LDA predicts that Hg2MgSSe2 (P-3m1, trigonal) has a density of states within about 0.2 eV of the Fermi level of 0.388 states/eV per atom.
PET-OMat-S (machine-learned potential) predicts that BaPd2In5 (Immm, orthorhombic) has a volume of 25.2 Å³/atom.
PBEsol+D3(BJ) predicts that TlGeS3 (P-31m, trigonal) has a theoretical band gap of 0.00 eV.
TASK predicts that Co2BiAsS2 (P2_1, monoclinic) (in the Ir2BiAsS2 lattice) has a theoretical band gap of 0.49 eV.
LDA gives Mg2CuScS4 (Fmm2, orthorhombic) a theoretical band gap of 1.93 eV.
LDA gives a 2D sheet of TaSSe (remark: doubtful) a work function of 5.94 eV.
LDA+U gives ScMnCl5 (C2/c, monoclinic) (90° magnetic spiral) (remark: doubtful: it relaxed to a cell whose proportions differ from the given one's by over 8%) a net magnetic moment of 0.00 μB/atom.
rSCAN gives YAsO4 (P2_1/c, monoclinic) a theoretical smallest direct gap of 3.021 eV.
PET-OMat-S (machine-learned potential) gives Fe6PtNi (I4/mmm) a volume of 12.4 Å³/atom.
PBEsol predicts that YZrGe (I4/mmm, tetragonal) has a density of states within about 0.2 eV of the Fermi level of 1.096 states/eV per atom.
optB88-vdW predicts that Pt3S5Se (R3) (on the lattice of Mo3S5Se) has a theoretical smallest direct gap of 0.920 eV.
PBEsol gives In5AlP2As4 (P4mm, tetragonal) a formation energy of -0.05 eV/atom.
PBEsol+SOC gives LaPt (P6_3/mmc, hexagonal) a density of states within about 0.2 eV of the Fermi level of 0.518 states/eV per atom and a mean Fermi velocity of 5.173 10⁵ m/s.
PBEsol predicts that Ag9Cu3Sn4 (Pm) (-1.5% biaxial strain in the (010) plane) has a volume of 16.9 Å³/atom.
PBEsol gives HgBiSb (C2/m, monoclinic) a density of states within about 0.2 eV of the Fermi level of 0.343 states/eV per atom.
WC gives Li2HCl (R-3m) (+1% biaxial strain in the (0001) plane) a mean electron effective mass of 0.47 m_e.
LDA predicts that KIrS2 (P-3m1) has a static dielectric constant of 10.7.
HSE06 predicts that ZnF2 (Fm-3m, cubic) has a volume of 10.5 Å³/atom. In experiments on ZnF2 (P42/mnm), the volume is 11.55 Å³/atom (diffraction).
LDA gives C9H11NS3 (P1, triclinic) (remark: doubtful: it includes the strain energy of another functional's geometry) a formation energy of -0.08 eV/atom.
HSE06 predicts that PbSiGe2 (Pmm2) (remark: without LO-TO splitting) has a highest zone-center phonon frequency of 357 cm-1.
r2SCAN predicts that MnSnSb2O8 (Cmmm, orthorhombic) (remark: not the ground state) has a longitudinal speed of sound in a polycrystal of 6.805 km/s, a transverse speed of sound in a polycrystal of 3.612 km/s and an elastic Debye temperature of 526.7 K.
r2SCAN predicts that Sn3Zn2Te5 (R-3m, rhombohedral) has a volume of 28.5 Å³/atom.
MACE-MPA-0 (machine-learned potential) predicts that Zr2MoGe2 (P4/mbm) (+2% biaxial strain in the (100) plane) has an energy relative to the unstrained cell of -1.347 meV/atom and a mean in-plane stress, positive in tension of 1.870 GPa.
rVV10 gives C7H4BrNS (P21) a volume of 12.4 Å³/atom.
rMS-RPBEl gives SrPbCu2As2 (P-3m1, trigonal) a formation energy of -0.39 eV/atom.
r2SCAN gives TiV2Mn (Fm-3m, cubic) (in the TiV2Mo lattice) (remark: doubtful) an elastic Debye temperature of 541.4 K.
r2SCAN predicts that Bi2Se2Te (I4/mmm, tetragonal) has a density of states within about 0.2 eV of the Fermi level of 0.293 states/eV per atom.
LDA gives C18H12AgS12 (P-1, triclinic) a volume of 11.6 Å³/atom.
RS-DDH+SOC predicts that RbKTiCl6 (I-4, tetragonal) has a theoretical smallest direct gap of 4.717 eV.
LDA predicts that SnGeSe3 (P-31m) has a theoretical band gap of 0.00 eV.
MACE-MPA-0 (machine-learned potential) predicts that Ti2MoIr2CoAl2 (P-4m2, tetragonal) (remark: without LO-TO splitting) has a highest zone-center phonon frequency of 350 cm-1.
r2SCAN gives PbSnZn2Se4 (R3m, rhombohedral) a lattice constant a of 4.007 Å, a lattice constant c of 40.14 Å, a density of 6.896 g/cm³ and a mean distance to the nearest neighbour of 2.812 Å.